DFT results

| formula | space group | system | theory | remark | result | expt. |
|---|---|---|---|---|---|---|
| TaSnPtS6 | #156 | - | rev-vdW-DF2 | - | electronic DOS in a window of about ±0.2 eV centered on the Fermi energy 0.238 states/eV per atom | - |
| PtBr2 | #205 | same cell size and shape as PdBr2 | LDA | - | electronic DOS in a window of about ±0.4 eV centered on the Fermi energy 0.490 states/eV per atom; Hill-averaged shear modulus GH 13.47 GPa; E_VRH 38.80 GPa; stiffness matrix element C11 119.0 GPa; stiffness matrix element C12 102.2 GPa; stiffness matrix element C44 18.52 GPa | - |
| Li2MgGeS4 | #82 | - | PBEsol | - | atomic volume 20.8 Å³/atom | - |
| ScZrBi | #129 | - | PBEsol | - | compression modulus 84 GPa | - |
| Co5Pd3 | #160 | - | PET-OMat-S (machine-learned potential) | - | compression modulus 177 GPa | - |
| Cd2Zn2Se3Te | #5 | - | PET-MAD-S 1.6 (machine-learned potential) | without LO-TO splitting | highest phonon wavenumber at q = 0 (without LO–TO splitting) 208 cm^-1 | - |
| CsAlTe2 | #15 | - | TASK | - | conduction-band effective mass 0.82 mₑ | - |
| Fe2Pd7 | #162 | - | EAM (force field) | - | atomic volume 14.1 Å³/atom | - |
| Cr4FeCoAl6 | Amm2 | on the lattice of FeRu4CoAl6 | PBEsol+DMFT | - | largest persistent d-electron local moment in the paramagnet 2.775 Bohr magnetons; largest equal-time local magnetic moment of any d shell 3.149 Bohr magnetons | - |
| IrO2 | #136 | - | vdW-DF-C09 | - | electronic DOS in a window of about ±0.2 eV centered on the Fermi energy 0.470 states/eV per atom | - |
| Cs2PbZn2S4 | C2/m | - | PBEsol | - | conduction-band effective mass 0.47 mₑ | - |
| AgCu7 | #187 | under an applied pressure of 6 GPa | SCAN | - | electronic DOS in a window of about ±0.2 eV centered on the Fermi energy 0.300 states/eV per atom | - |
| AgIn2PSe2 | I-4m2 | - | sX-LDA | - | calculated energy band gap 0.63 eV | - |
| Hf3MnCo2 | #164 | - | PBEsol | - | formation energy per atom -0.34 eV/atom | - |
| CoCu3Al6 | P3m1 | - | HSE06 | - | calculated energy band gap 0.00 eV | - |
| Mg2Nb2Sc | #139 | - | r²SCAN | - | stiffness matrix element C11 149.6 GPa; stiffness matrix element C12 29.95 GPa; stiffness matrix element C13 57.57 GPa; stiffness matrix element C33 136.6 GPa; stiffness matrix element C44 47.87 GPa | - |
| SrMg2Ta2O8 | #160 | - | PBE0 | - | calculated energy band gap 5.72 eV | - |
| Ga6O | #166 | - | LDA | doubtful: it includes the strain energy of another functional's geometry | formation energy per atom -0.37 eV/atom | - |
| HfTiZr4Sn4 | #83 | - | PET-OMat-S (machine-learned potential) | - | formation energy per atom -0.45 eV/atom | - |
| Hf2Mn6B | #225 | - | PBEsol | - | formation energy per atom -0.07 eV/atom | - |
| D019 Fe3Sn | #194 | - | PBEsol | - | magnetic moment per atom 1.64 Bohr magnetons per atom | net moment 1.7 μB/atom (at 2 K, by SQUID magnetometry, on a single crystal) |
| Ti4WCu3 | #123 | - | LDA | - | magnetic moment per atom 0.17 Bohr magnetons per atom | - |
| Ti5Co3 | P4/mmm | at 9 GPa | LDA | doubtful: the result may owe much to the strain of another method's geometry | magnetic moment per atom 0.01 Bohr magnetons per atom | - |
| Sr2RuAlSe6 | #225 | - | r²SCAN | - | atomic volume 24.7 Å³/atom | - |
| A15 Mo3Pt | - | (001) biaxial strain, ε = +2% | MACE-MPA-0 (machine-learned potential) | - | atomic volume 16.1 Å³/atom | unstrained Mo3Pt (Pm-3n): volume 15.50 Å³/atom (diffraction) |
| PdCu2Si | #119 | - | r²SCAN | - | D_calc 8.669 g/cm3; avg. NN distance rNN 2.600 angstrom; a-axis length 3.708 angstrom; length of lattice vector c 7.290 angstrom; shortest Pd–X distance (X any atom) 2.600 angstrom | - |
| Ne | #229 | (001) biaxial strain, ε = +3% | LDA | - | atomic volume 14.0 Å³/atom | - |
| HgSnGePAs | #6 | - | HSE06 | - | atomic volume 25.2 Å³/atom | - |
| HfTiO4 | Pm | on the lattice of HfZrO4 | HSEsol | doubtful | conduction-band effective mass 2.28 mₑ | - |
| NaAg3HfTe4 | #215 | uniaxial [001] strain of +1.6% | PBEsol | - | conduction-band effective mass 0.55 mₑ | - |
| La4ScSbSe2 | #10 | same cell size and shape as La4BiSbSe2 | r²SCAN | - | electronic DOS in a window of about ±0.2 eV centered on the Fermi energy 0.990 states/eV per atom; Hill-averaged shear modulus GH 9.97 GPa; E_VRH 28.03 GPa; νH 0.406; polycrystalline P-wave velocity 3.332 km/s; polycrystalline shear wave velocity 1.326 km/s | - |
| Y3BiO6 | #148 | - | PBEsol | - | wavenumber of the lowest-lying optical phonon at the Brillouin zone centre (negative if imaginary) 52.69 cm^-1; orientationally averaged electronic relative permittivity εr,∞ 4.738; static refractive index n(0) averaged over directions 2.177; ne − no -0.025 | - |